First-principles data

YPaFe4 (F-43m, No. 216); r2SCAN; net moment: 1.08 μB/atom
trititanium aluminide (P63/mmc, No. 194); r2SCAN; energy of formation: -0.30 eV/atom; vs experiment: formation enthalpy -100 kJ/mol, or -0.26 eV/atom
TiMnSi2 (Pbam), no spin; r2SCAN; volume: 12.9 Å³/atom
Y6Fe3Ni (R-3m); r2SCAN; volume: 25.5 Å³/atom